Computed values

r2SCAN gives HgPb<sub>2</sub>S<sub>2</sub>Cl<sub>2</sub> in C2/m, no. 12 a volume of 29.7 Å³/atom.
HSE06 gives Ni<sub>7</sub>Ti in P-6m2, no. 187 (remark: doubtful) a volume of 11.4 Å³/atom.
EAM (force field) predicts that Ag<sub>2</sub>Pd<sub>3</sub> in P4/mmm, no. 123 has a volume of 15.5 Å³/atom.
AM05 predicts that CuMn<sub>2</sub>Ge in P4/mmm, no. 123 (parallel spin configuration) has a volume of 12.2 Å³/atom.
PET-OMAD-S+D3(BJ) (machine-learned potential) gives Sn<sub>3</sub>HfS<sub>6</sub>Se<sub>2</sub> in P3m1, no. 156 (biaxially strained by +3% in the (10-10) plane) a volume of 22.7 Å³/atom.
mBEEF gives SnGeO4 in Cmmm (+2.4% biaxial strain in the (100) plane) a volume of 11.1 Å³/atom.
r2SCAN predicts that Bi2Se3 in R-3m (at 2 GPa) has a volume of 26.6 Å³/atom. When Bi2Se3 (R-3m) at ambient pressure is measured, the volume is 28.38 Å³/atom (diffraction).
r2SCAN+D3(BJ) gives n-decane (C<sub>10</sub>H<sub>22</sub>) (external pressure of 2 GPa) a volume of 6.4 Å³/atom. As measured, C10H22 (P-1) at ambient pressure has a volume of 7.93 Å³/atom (150 K, diffraction).
MACE-MPA-0 (machine-learned potential) gives tetragonal AgIn₃N₂Se₂ in P4̄m2 a volume of 21.6 Å³/atom.
HSE06 predicts that W<sub>2</sub>B<sub>3</sub> in Cmcm, no. 63 has a volume of 9.3 Å³/atom.
EAM (force field) gives Ti4CoAg in P4/mmm (remark: doubtful: it relaxed to a cell whose proportions differ from the given one's by over 8%) a volume of 16.6 Å³/atom.
PET-MAD-S 1.6 (machine-learned potential) predicts that W<sub>2</sub>TaN<sub>3</sub> in R32, no. 155 has a volume of 10.4 Å³/atom.
PBEsol predicts that Al<sub>4</sub>NAs<sub>3</sub> in Amm2, no. 38 (external pressure of 4 GPa) has a volume of 18.3 Å³/atom.
r2SCAN predicts that A15 Nb3Pt in Pm-3n (-2% biaxial strain in the (110) plane) has a volume of 16.9 Å³/atom. As measured, unstrained Nb3Pt (Pm-3n) has a volume of 16.96 Å³/atom (diffraction).
PET-MAD-S 1.6 (machine-learned potential) gives Al<sub>3</sub>Cu<sub>2</sub>CoTaScLi in Pm, no. 6 a volume of 15.0 Å³/atom.
PET-MAD-S 1.6 (machine-learned potential) gives Mg3Cu2Zn2P4 in P-3m1 (-1.6% uniaxial strain along [11-20]) a volume of 16.1 Å³/atom.